{"compound": "Ba₂SbVO₆", "space_group": "P4/mmm", "method": "PET-OMat-S (machine-learned potential)", "mean atomic volume [Å³/atom]": 14}
{"compound": "M'-type YTaO₄", "system": "[001] axis strained uniaxially by -2%", "measured": "unstrained YTaO4 (P2/c): volume = 12.22 Å³/atom (diffraction)", "method": "DFT-PBEsol", "mean atomic volume [Å³/atom]": 12}
{"compound": "rutile (TiO₂)", "system": "[001] axis strained uniaxially by +1.5%", "measured": "unstrained TiO2 (P42/mnm): volume = 10.41 Å³/atom (diffraction)", "method": "DFT-PBEsol", "mean atomic volume [Å³/atom]": 10}
{"compound": "Ge₃Si", "space_group": "P3m1", "method": "PBE+D3(BJ)", "mean atomic volume [Å³/atom]": 22}
{"compound": "KLaHfTiO₆", "space_group": "Pmm2", "system": "+2.4% isotropic strain within the (100) plane", "method": "MACE-MPA-0 (machine-learned potential)", "mean atomic volume [Å³/atom]": 14}
{"compound": "Zn₂Hg₂Se₃Te", "space_group": "Pm", "method": "DFT-PBEsol", "mean atomic volume [Å³/atom]": 27}
{"compound": "CdZnSe₂", "space_group": "Cm", "method": "DFT-PBEsol", "mean atomic volume [Å³/atom]": 25}
{"compound": "Ga₃P₂Sb", "space_group": "P3m1", "method": "SevenNet-0 (machine-learned potential)", "mean atomic volume [Å³/atom]": 23}
{"compound": "Si₂GeSn", "space_group": "P3m1", "method": "GFN1-xTB (tight binding)", "mean atomic volume [Å³/atom]": 25}
{"compound": "MnFePdNi", "space_group": "P3m1", "method": "MACE-MPA-0 (machine-learned potential)", "mean atomic volume [Å³/atom]": 12}
{"compound": "Ag₂InSn", "space_group": "P3m1", "system": "-1% isotropic strain within the (0001) plane", "method": "DFT-PBEsol", "mean atomic volume [Å³/atom]": 21}
{"compound": "HfSi", "space_group": "Cmmm", "measured": "HfSi (Pnma): volume = 16.97 Å³/atom (diffraction)", "method": "DFT-PBE", "mean atomic volume [Å³/atom]": 18}
{"compound": "FePtPdNi", "space_group": "Pmmm", "system": "[001] axis strained uniaxially by -1%", "method": "EAM (force field)", "mean atomic volume [Å³/atom]": 13}
{"compound": "CaPd₂As₂", "space_group": "I4/mmm", "system": "-3% isotropic strain within the (001) plane", "method": "PET-OMat-S (machine-learned potential)", "mean atomic volume [Å³/atom]": 19}
{"compound": "cubic perovskite CsCdF₃", "method": "DFT-PBE", "mean atomic volume [Å³/atom]": 19}
{"compound": "CoNb2O6", "space_group": "P42/mnm", "measured": "CoNb2O6 (Pbcn): volume = 11.32 Å³/atom (diffraction)", "method": "MACE-MPA-0 (machine-learned potential)", "mean atomic volume [Å³/atom]": 12}
{"compound": "TaNb₄N₅", "space_group": "R3̄m", "system": "pressurized to 3 GPa", "method": "DFT-PBE", "mean atomic volume [Å³/atom]": 11}
{"compound": "VMnC", "space_group": "I-4m2", "method": "DFT-PBEsol", "mean atomic volume [Å³/atom]": 10}
{"compound": "rock-salt HfN", "space_group": "Fm-3m", "measured": "volume = 11.53 Å³/atom (diffraction)", "method": "DFT (LDA)", "mean atomic volume [Å³/atom]": 11}
{"compound": "CoPtSi₂", "space_group": "P2₁", "system": "+2.25% isotropic strain within the (010) plane", "method": "DFT-PBEsol", "mean atomic volume [Å³/atom]": 13}
{"compound": "CaTl₃", "space_group": "Pm3̄m", "measured": "volume = 27.54 Å³/atom (diffraction)", "method": "DFT-PBEsol", "mean atomic volume [Å³/atom]": 27}
{"compound": "SrPbTi₂O₆", "space_group": "P4/mmm", "system": "-2% isotropic strain within the (001) plane", "method": "DFT (r2SCAN)", "mean atomic volume [Å³/atom]": 12}
{"compound": "NaLiS₂", "space_group": "P6₃/mmc", "system": "+1.5% isotropic strain within the (0001) plane", "method": "DFT-PBEsol", "mean atomic volume [Å³/atom]": 20}
{"compound": "Nb2O5", "space_group": "Pmm2", "measured": "Nb2O5 (C2/c): volume = 11.91 Å³/atom (diffraction)", "method": "DFT-PBEsol", "mean atomic volume [Å³/atom]": 12}
{"compound": "LiMg₆MnO₈", "space_group": "P4/mmm", "method": "PET-OMat-S (machine-learned potential)", "mean atomic volume [Å³/atom]": 10}
{"compound": "ScAuO₂", "space_group": "R3̄m", "system": "pressurized to 10 GPa", "method": "SevenNet-l3i5 (machine-learned potential)", "mean atomic volume [Å³/atom]": 13}
{"compound": "Li₅BiO", "space_group": "F4̄3m", "system": "pressurized to 4 GPa", "method": "PBE+D3(BJ)+SOC", "mean atomic volume [Å³/atom]": 15}
{"compound": "BaCaZr₂O₆", "space_group": "P4/mmm", "method": "DFT-PBE", "mean atomic volume [Å³/atom]": 15}
{"compound": "B11 TiAg", "system": "[100] axis strained uniaxially by -0.75%", "measured": "unstrained TiAg (P4/mmm): volume = 17.17 Å³/atom (diffraction)", "method": "DFT-PBEsol", "mean atomic volume [Å³/atom]": 17}
{"compound": "BaCaTi2O6", "space_group": "P4mm", "system": "+1% uniaxial strain along [110]", "method": "DFT-PBE", "mean atomic volume [Å³/atom]": 13}
{"compound": "Ca₄Bi₂PN", "space_group": "Amm2", "method": "PET-MAD-S 1.6 (machine-learned potential)", "mean atomic volume [Å³/atom]": 27}
{"compound": "Pt₄GeSi₃", "space_group": "Pm", "system": "[010] axis strained uniaxially by -0.5%", "method": "DFT-PBEsol", "mean atomic volume [Å³/atom]": 15}